When ordered In0.5Al0.5P (No. 115) is calculated with HSE06, the theoretical energy gap is 2.34 eV. In experiments on In0.5Al0.5P (alloy, F-43m), the smallest direct gap is 2.61 eV (film, 6e+17 carriers per cm³, p-type cladding layer in laser structure, photoreflectance).
We ran HSE06 on rock-salt zinc oxide (-1% biaxial strain in the (001) plane) and found that its theoretical direct gap E_g,dir is 3.931 eV. When unstrained ZnO (P63mc) is measured, the band gap is 3.4 eV.
When CoPdSi2 (P4mm) is calculated with PET-OMat-S (machine-learned potential), the minimum optical phonon frequency ω_min at the Γ point (imaginary modes negative) is 146.2 1/cm.
When HfSiGeO6 (No. 3) is calculated with MACE-MPA-0 (machine-learned potential), the minimum optical phonon frequency ω_min at the Γ point (imaginary modes negative) is -73.72 1/cm.
When LiCo6P4 (No. 187) is calculated with GGA-PBE, the cell length a is 6.533 angstrom and the unit cell dimension c is 3.331 angstrom.
We ran PET-OMAD-S (machine-learned potential) on ordered Bi2Se1.5Te1.5 (No. 5) and found that its V/N is 30.5 Å³ per atom.
When Pt2Pd2GeSi (Cm) (-2.4% uniaxial strain along [010]) is calculated with GGA-PBEsol, the electronic density of states near the Fermi level (within about 0.4 eV) is 0.303 states/eV per atom, the energy difference ΔE with respect to the unstrained lattice is 2.922 meV per atom and the uniaxial stress (tension positive) is -2.525 GPa.
When Ag4PdAuSn2 (No. 6) is calculated with GGA-PBEsol, the electronic density of states near the Fermi level (within about 0.2 eV) is 0.312 states/eV per atom.
When Sc2InN3 (No. 71) is calculated with GGA-PBEsol (remark: doubtful: it includes the strain energy of another functional's geometry), the E_form is -1.28 eV/atom.
When LaFeO3 (lanthanum ferrite) (No. 221) is calculated with LDA, the electronic density of states near the Fermi level (within about 0.2 eV) is 0.512 states/eV per atom, the degree of spin polarisation around E_F is -66.43 % and the highest spin magnetic moment among all atomic sites is 2.209 μB. In experiments on LaFeO3 (Pnma), the ordered moment is 4 μB (for Fe, 290 K, neutron powder diffraction).
When GaTaC2 (P63mc) is calculated with rSCAN, the direction-averaged hole mass m_h (harmonic mean) is 0.979 m_0.
We ran GGA-PBEsol on ZrO2 (zirconia) (No. 137) and found that its cell length a is 3.576 angstrom, its unit cell dimension c is 5.165 angstrom, its mass density is 6.195 g/cc, its mean NN distance is 2.068 angstrom, its d_min(Zr–first shell) is 2.068 angstrom and its longest Zr bond length in the first coordination shell is 2.068 angstrom. Experiment gives ZrO2 (P42/nmc) a = 5.11 Å (tetragonal, face-centred fluorite-type cell) and a density of 6.1 g/cm³ (tetragonal, high-temperature form).